With evGW0@PBEsol, we obtain for YTeBr (Pmmn) (+2% biaxial strain in the (001) plane, other dimensions held) a calculated E$_g$ of 2.68 eV. With hybrid DFT (HSE06), we obtain for AuPd2Al4 (Cmmm) (remark: doubtful: it includes the strain energy of another functional's geometry) a formation energy per atom of -0.73 eV per atom. With DFT (r2SCAN), we obtain for tetragonal La-Au-Li compound La$_4$Au$_3$Li (P4/mmm) a V/N of 27.8 Å³/atom. Calculations on AgCu2PS4 (Pmn21) (+1.6% biaxial strain in the (001) plane) with DFT (r2SCAN) (remark: without LO-TO splitting) yield a highest phonon wavenumber at q = 0 (without LO–TO splitting) of 492 1/cm. Calculations on monoclinic Ag$_2$CdGeSeTe$_3$ (Cm) with SG4 yield a B$_0$ of 43 GPa. With DFT-PBEsol, we obtain for HfSn3S8 (P2) a B$_0$ of 75 GPa. With DFT (r2SCAN), we obtain for rhombohedral NiGeO$_3$ (R3c) (remark: not the ground state) a V/N of 9.4 Å³/atom. Calculations on trigonal Mn$_3$HgS$_2$Te$_2$ (P3m1) with DFT-PBEsol (remark: not the ground state; without LO-TO splitting) yield a highest phonon wavenumber at q = 0 (without LO–TO splitting) of 296 1/cm. Calculations on hexagonal lutetium scandium boride (Lu$_3$ScB$_8$) (P6/mmm) with DFT (r2SCAN) yield a V/N of 10.9 Å³/atom. With hybrid DFT (HSE06), we obtain for tetragonal AgLiHgSiSe$_4$ (I$\bar{4}$) a calculated lowest direct bandgap of 1.733 eV. With TPSS, we obtain for YV2Al4 (I4/mmm) a calculated E$_g$ of 0.00 eV. With DFT-PBEsol, we obtain for trigonal Nb-V-W compound NbV$_3$W$_2$ (P3m1) a B$_0$ of 232 GPa. Measurements on LaZnPO (P4/nmm) find a = 4.04, c = 8.908 Å (powder). Calculations on tetragonal LaZnPO (P4/nmm) with DFT (r2SCAN) yield a density of 5.760 g/cm^3, a mean NN distance of 2.421 angstrom, a unit-cell edge length a of 4.027 angstrom, a c-axis length of 8.932 angstrom and an avg. NN distance at the La site (4 neighbors) of 2.366 angstrom. With DFT-PBEsol, we obtain for rhombohedral CdSb$_2$PbO$_6$ (R3) a V/N of 15.7 Å³/atom. With DFT-PBEsol, we obtain for Pb4CdSTe4 (R3m) (+1.2% shear strain between [11-20] and [1-100]) a lowest zone-center optical phonon frequency (negative if imaginary) of 32.71 1/cm. Calculations on rhombohedral Mg$_5$SSe$_4$ (R3m) with PET-OMat-S (machine-learned potential) yield a V/N of 26.2 Å³/atom. Calculations on tetragonal Mg$_5$STe$_4$ (I$\bar{4}$m2) with PET-OMAD-S (machine-learned potential) yield a V/N of 30.8 Å³/atom. Calculations on orthorhombic Ta-Nb-W compound Ta$_3$Nb$_2$W (Cmmm) with DFT-PBEsol yield a lowest zone-center optical phonon frequency (negative if imaginary) of 106.1 1/cm. Experimentally, unstrained PbO (phase not stated) has a band gap of 2.8 eV. With r²SCANh, we obtain for PbO (Pnma) (-2% biaxial strain in the (100) plane) a calculated E$_g$ of 2.58 eV. With DFT (r2SCAN), we obtain for tetragonal Fe-Pd-Cu compound FePd$_2$Cu (P4/mmm) (-0.75% [001] uniaxial strain) a density of states N(E) averaged over approximately E$_F$ ± 0.2 eV of 0.582 states/eV per atom, a mean Fermi velocity ⟨v$_F$⟩ of 4.940 10⁵ m/s, a spin polarization ratio near the Fermi energy of -57.97 % and a maximum spin magnetic moment on a single atom of 3.370 μB. Calculations on tetragonal Cs-K-In-Pb compound CsKIn$_2$Pb$_2$ (P4mm) (+2.25% [100]/[001] shear strain) with DFT (r2SCAN) (remark: without LO-TO splitting) yield a highest phonon wavenumber at q = 0 (without LO–TO splitting) of 127 1/cm. Calculations on orthorhombic Al$_2$NP (Pmn2$_1$) (at a pressure of 6 GPa) with PBEsol+D3 yield a V/N of 13.9 Å³/atom. With DFT (r2SCAN), we obtain for orthorhombic Ti-Pt-Zn compound TiPtZn (Cmcm) a density of 11.12 g/cm^3, a mean NN distance of 2.605 angstrom, a unit-cell edge length a of 4.285 angstrom, a unit cell dimension b of 8.349 angstrom, a c-axis length of 5.147 angstrom and an avg. NN distance at the Ti site (15 neighbors) of 2.979 angstrom. Calculations on BaMnWO6 (P312) (+2% uniaxial strain along [11-20]) with hybrid DFT (HSE06) yield a V/N of 14.4 Å³/atom.